Formula, Space group, Case, expt., Functional, Remark, Result
monoclinic GaIn4PSb4, #8, (010)-plane biaxial strain: +1%, -, GGA-PBE, -, volume 33.3 A^3/atom
tetragonal niobium arsenide (NbAs), #109, -, "highest zone-centre phonon 268.2 cm⁻¹ (non-centrosymmetric body-centred tetragonal (NbAs type), single crystal, 300 K, polarized micro-Raman)", optB86b-vdW, without LO-TO splitting, highest Γ-point phonon frequency 260 cm⁻¹
rhombohedral C2SiTi, #160, -, -, GLLB-SC, -, calculated VBM–CBM gap 2.34 eV
Bi3SbTe6, R3m, -1.5% biaxial strain in the (0001) plane, -, DFT-LDA, -, "strain energy per atom 3.264 meV per atom; average in-plane normal stress (+ tensile, − compressive) -1.103 GPa"
rhombohedral intermetallic CrNiPt2Cd2, #160, -, -, PET-OMat-S (machine-learned potential), not the ground state, formation energy per atom 0.23 eV/atom
monoclinic Ge5Se7Sn2, #12, -, -, WC, -, volume 23.9 A^3/atom
cubic perovskite lead metastannate, #221, -, "PbSnO3 (Fd-3m): band gap 2.8 eV (powder, UV-vis diffuse reflectance)", GW (G0W0 from PBE), -, calculated minimum vertical band gap 3.917 eV
β-tridymite silica, -, -, SiO2 (phase not stated): band gap 9.0 eV (300 K), r²SCANh, -, calculated VBM–CBM gap 6.85 eV